Within HISS, Co2Ag2Ir3 in Cm is found to have a density of states within about 0.2 eV of the Fermi energy of 0.249 states/eV per atom, a spin polarization around the Fermi energy of 16.83 % and a maximum spin magnetic moment on a single atom of 2.314 μB.

Ti5In3 in Cmmm, no. 65 was studied in MGGAC, where its density of states within about 0.2 eV of the Fermi energy equals 1.025 states/eV per atom.

Within TPSS, Bi3Se4 in R-3m, no. 166 (-2% biaxial strain in the (0001) plane) is found to have a density of states within about 0.2 eV of the Fermi energy of 0.387 states/eV per atom.

Within DFT (LDA), manganese dioxide (MnO2) in Pnnm, no. 58 (+1.5% biaxial strain in the (001) plane, other dimensions held) is found to have a density of states within about 0.2 eV of the Fermi energy of 0.263 states/eV per atom and a maximum spin magnetic moment on a single atom of 2.611 μB. Experimentally, unstrained MnO2 (rutile, P42/mnm) has an ordered moment of 2.34 μB (for Mn, neutron scattering).

Within vdW-DF3-opt1, W2Ru5 in R-3m, no. 166 (+2.4% biaxial strain in the (0001) plane, other dimensions held) is found to have a density of states within about 0.2 eV of the Fermi energy of 1.189 states/eV per atom.

Within DFT-HSE06, Al4Ni3Ag in P-4m2, no. 115 (+0.8% uniaxial strain along [001]) is found to have a density of states within about 0.2 eV of the Fermi energy of 0.228 states/eV per atom.

W6PtAl in P4/mmm, no. 123 was studied in DFT-r2SCAN, where its density of states within about 0.2 eV of the Fermi energy equals 0.530 states/eV per atom.

Hf2InP in P6_3/mmc, no. 194 (+1.5% biaxial strain in the (0001) plane, other dimensions held) was studied in SCAN+rVV10, where its density of states within about 0.2 eV of the Fermi energy equals 0.302 states/eV per atom.

ordered LaAs0.8P0.2 in I4/mmm, no. 139 was studied in AM05, where its density of states within about 0.2 eV of the Fermi energy equals 0.099 states/eV per atom.

vanadium dioxide (VO2) in I4_1/amd, no. 141 was studied in DFT-PBEsol, where its density of states within about 0.2 eV of the Fermi energy equals 0.634 states/eV per atom, its spin polarization around the Fermi energy equals 95.46 %, its maximum spin magnetic moment on a single atom equals 1.034 μB and its energy relative to the fluorite phase equals -236.4 meV per atom.

Within DFT-PBEsol, TaRu3 in I4/mmm, no. 139 is found to have a density of states within about 0.2 eV of the Fermi energy of 1.031 states/eV per atom, a ⟨vF⟩ of 4.389 10⁵ m/s, a Hill shear modulus of 144.1 GPa, an E_VRH of 373.4 GPa, an elastic stiffness c11 of 420.0 GPa and an elastic stiffness c12 of 263.5 GPa.

Nb3B4 in Immm (+1.6% biaxial strain in the (010) plane) was studied in MS2, where its density of states within about 0.2 eV of the Fermi energy equals 0.292 states/eV per atom.

MgCoNi2B in P4/mmm, no. 123 was studied in DFT-PBEsol (remark: doubtful: the average over energy may be far from the value at the Fermi level itself, and can even change the other way), where its density of states within about 0.2 eV of the Fermi energy equals 0.403 states/eV per atom.

Within DFT-PBEsol, LuScMn4C4 in F222, no. 22 is found to have a density of states within about 0.2 eV of the Fermi energy of 0.729 states/eV per atom.

Ir3Pb4 in R-3m, no. 166 (on the lattice of Ir3Sn4) was studied in optPBE-vdW, where its density of states within about 0.2 eV of the Fermi energy equals 0.466 states/eV per atom.

Sr2Pt3LiAs4 in P-4m2, no. 115 was studied in HSEsol, where its density of states within about 0.2 eV of the Fermi energy equals 0.267 states/eV per atom.